## Cd2Sb2O7 in Fd-3m
r2SCAN results
shear modulus: 94 GPa
Young's modulus: 240 GPa

## Pt3Bi2Se2 in I2_13
r2SCAN+rVV10 results
net magnetic moment: 0.00 μB/atom

## ZnGaPS in R3m
strained cells' stresses (r2SCAN) results
longitudinal modulus, as AMSET was given it: 144 GPa

## Mg2MnGa6 in R-3m
r2SCAN results
largest atomic moment: 2.87 μB
magnetisation: 0.00 T
size of the spin polarisation at Fermi level: 0.00 %
lead of parallel spins over the best other order: -66 meV per magnetic atom

## Ca2Pt8Si in Amm2
r2SCAN results
shear modulus: 60 GPa
Young's modulus: 160 GPa

## La4CoNi in Pmc2_1
r2SCAN, Reuss's bound at 300 K results
Reuss bulk modulus at 300 K by r2SCAN: 37.8 GPa

## VO2 in C2
HSE06 results
calculated band gap: 1.79 eV
experiment: VO2 (monoclinic M1, P21/c): band gap 0.7 eV (approximate, insulating phase below 68 C)

## Sr3InSbO7 in I4mm
HSE06 results
formation energy: -2.22 eV/atom

## GeAsSe in Pnna
Boltzmann equation in r2SCAN+rVV10 results
share of the lattice thermal conductivity that is tunnelling between modes at 300 K by the Boltzmann equation in r2SCAN: 3.17 %
ratio of the best direction's lattice thermal conductivity to the worst's at 300 K by the Boltzmann equation in r2SCAN: 6.57
lattice thermal conductivity in its worst direction at 300 K by the Boltzmann equation in r2SCAN: 0.80 W/(m K)
mean width of the phonons, as a share of their frequency, at 300 K by the Boltzmann equation in r2SCAN: 0.76 %
mean lattice thermal conductivity at 300 K by the Boltzmann equation in r2SCAN: 3.62 W/(m K)

## Na5AsSe4Br2 in Amm2, (031) surface
r2SCAN+rVV10 results
surface energy: 0.34 J/m2

## Li3Nb7O19 in P6_3/m
r2SCAN+rVV10 results
volume: 11.5 Å³/atom

## wurtzite GaP
Boltzmann equation in r2SCAN results
share of the lattice thermal conductivity that is tunnelling between modes at 300 K by the Boltzmann equation in r2SCAN: 0.04 %
ratio of the best direction's lattice thermal conductivity to the worst's at 300 K by the Boltzmann equation in r2SCAN: 1.07
lattice thermal conductivity in its worst direction at 300 K by the Boltzmann equation in r2SCAN: 104.05 W/(m K)
mean width of the phonons, as a share of their frequency, at 300 K by the Boltzmann equation in r2SCAN: 0.58 %
mean lattice thermal conductivity in r2SCAN at 300 K: 109.0 W/(m K)
experiment: GaP (F-43m): thermal conductivity 100 W/(m K) (300 K)